LDA predicts that Se substituting for As in InAl3N3As [Pm] (1 in 4) has a density of states N(E) averaged over approximately EF ± 0.4 eV of 0.100 states/eV per atom.
BEEF-vdW predicts that a tin-for-arsenic substitution (Sn_As) in tetragonal Ca2ZnNAs [P4/mmm] (1/6 substitution) (remark: doubtful: it includes the strain energy of another functional's geometry) has a ΔE_sub of 1.40 eV.
HSE06 gives rhombohedral AcZnPO [R-3m] a calculated maximum bandgap in the neighbourhood of the Fermi energy of 1.835 eV and a calculated electronic gap between occupied and empty levels of 1.835 eV.
HSE06 gives tetragonal Au8Sb [I4/mmm] a density of states N(E) averaged over approximately EF ± 0.2 eV of 0.261 states/eV per atom.
PBEsol predicts that MgTi2Pt2 [P4/mbm] has a density of states N(E) averaged over approximately EF ± 0.4 eV of 0.799 states/eV per atom.
MS0 predicts that Al substituting for V in SrVSi2O7 [P21/m] (1 in 4) (remark: doubtful: the moment doesn't fit the electron count, so bands are partly filled on this k-mesh) has a M_tot per cell of 2.252 Bohr magnetons and a highest spin magnetic moment among all atomic sites of 0.784 Bohr magnetons.
HSE06 predicts that a neutral H interstitial in Nb2CN [P3m1] (32-atom cell) has a density of states N(E) averaged over approximately EF ± 0.4 eV of 0.292 states/eV per atom.
r2SCAN gives a germanium-for-silicon substitution (Ge_Si) (5-fold site) in orthorhombic La2Pt4SnSi3 [C222] (1/9 substitution) a ΔE_sub of 0.30 eV.
HSE06 predicts that wurtz-stannite Cu2CdSiS4 has a calculated maximum bandgap in the neighbourhood of the Fermi energy of 2.337 eV and a calculated electronic gap between occupied and empty levels of 2.337 eV. Experimentally, it has an optical gap of 2.52 eV (at an unstated temperature, by diffuse reflectance spectroscopy).
PBEsol gives orthorhombic NiAu5Cu6 [Cmmm] a density of states N(E) averaged over approximately EF ± 0.4 eV of 0.330 states/eV per atom, a polycrystalline shear modulus in the Voigt-Reuss-Hill approximation of 51.61 GPa, a Young's modulus (Voigt–Reuss–Hill average) of 141.1 GPa, a Poisson's ratio νH in the Hill approximation of 0.366, a vL (polycrystal) of 4.120 km/s and a polycrystalline shear wave velocity of 1.891 km/s.
r²SCAN+rVV10 gives tetragonal NaLiTe [P4/nmm] a formation enthalpy of -1.16 eV atom⁻¹.
PBEsol gives the (11-20) face of trigonal AgAlSe2 [P3m1] (7.4 Å thick film) an electron affinity (EA) of 3.77 eV.
r²SCAN+SOC predicts that rhombohedral Mo6SnSe8 [R-3] has a density of states N(E) averaged over approximately EF ± 0.4 eV of 0.431 states/eV per atom.
HSE06 gives tetragonal Sc2O [I4_1/amd] a calculated VBM–CBM gap of 0.00 eV.
PBEsol gives Ir2Co3Rh [Pmm2] an a of 2.629 Å, a cell length b of 3.611 Å, a lattice parameter c of 7.737 Å, a density ρ of 15.02 g/cm³, a mean nearest-neighbour distance of 2.509 Å and an average distance between Rh and its 12 nearest neighbours of 2.577 Å.
r2SCAN predicts that a silicon-for-selenium substitution (Si_Se) in B4 MgSe (1/36 substitution) has a calculated maximum bandgap in the neighbourhood of the Fermi energy of 1.128 eV and a calculated electronic gap between occupied and empty levels of 0.000 eV. As measured, undoped MgSe (zinc blende, F-43m) has a band gap of 4.05 eV (300 K).
PBEsol predicts that a (010)-cut slab of Sc2Ni2Zn (ca. 8 Å thick, in the ordered crystal's own setting, outermost Ni sites occupied by Pt) has a density of states N(E) averaged over approximately EF ± 0.2 eV of 0.947 states/eV per atom and a highest spin magnetic moment among all atomic sites of 0.000 Bohr magnetons.
HSEsol gives the (100) face of monoclinic MnNi4Ge [C2/m] (7.5 Å thick film) (remark: doubtful: it includes the strain energy of another functional's geometry) a surface formation energy of 1.91 J m⁻².
r2SCAN predicts that the (10-10) face of hexagonal MoPt5 [P-62m] (16.6 Å thick film) has an electron work function of 5.29 eV.
r2SCAN predicts that tetragonal TiCoNi2Al4 [P4/mmm] has an a of 3.952 Å and a lattice parameter c of 6.521 Å.
optB88-vdW gives a silver-for-aluminum substitution (Ag_Al) (next to 6 Al and 8 Ru) in tetragonal Ru2Al3 [I4/mmm] (1/15 substitution) a density of states N(E) averaged over approximately EF ± 0.4 eV of 0.353 states/eV per atom.
r²SCAN+SOC gives monoclinic Nb3CN2 [P2_1] a density of states N(E) averaged over approximately EF ± 0.4 eV of 0.336 states/eV per atom.
LDA (VWN) predicts that an indium-for-gold substitution (In_Au) (8-fold site) in tetragonal MgAu6 [P4/mmm] (1/24 substitution) has a density of states N(E) averaged over approximately EF ± 0.4 eV of 0.296 states/eV per atom.
SevenNet-l3i5 (machine-learned potential) gives hexagonal NbC [P-6m2] a K0 of 302 GPa. Measurements on NbC (NaCl type, Fm-3m) find a bulk modulus of 311 GPa.
optPBE-vdW predicts that orthorhombic V2Ni3PtSi6 [Fmm2] (remark: doubtful: it includes the strain energy of another functional's geometry) has a formation enthalpy of -0.26 eV atom⁻¹.
SG4 gives the (100) face of tetragonal YRh3P [I4mm] (3.9 Å thick film) an electron work function of 4.07 eV.
HSE06 gives tetragonal MnPdP [P4/nmm] a density of states N(E) averaged over approximately EF ± 0.4 eV of 0.329 states/eV per atom, a spin polarization near the Fermi level of 9.52 % and a highest spin magnetic moment among all atomic sites of 2.952 Bohr magnetons.
LDA gives a gold-for-cobalt substitution (Au_Co) in tetragonal FeCoHfSi2 [I-4m2] (1/5 substitution) a density of states N(E) averaged over approximately EF ± 0.4 eV of 0.556 states/eV per atom.
PET-OMat-S (machine-learned potential) gives the (110) surface of MnP-type PdSi [Pnma] (7.3 Å film) a surface formation energy of 1.15 J m⁻².
SevenNet-0 (machine-learned potential) predicts that Zn4Cu3Ag [R-3m] has a formation enthalpy of -0.04 eV atom⁻¹.
r²SCAN+SOC predicts that tetragonal La5InAl4 [P4/mmm] has a density of states N(E) averaged over approximately EF ± 0.4 eV of 0.463 states/eV per atom.
PBEsol predicts that a neutral vacant antimony site (Va_Sb) (site 1 of 2) in hexagonal Mn4SnSb3 [P-6m2] (32-atom simulation cell, with respect to the elemental phases) has a formation energy E_f of 3.14 eV.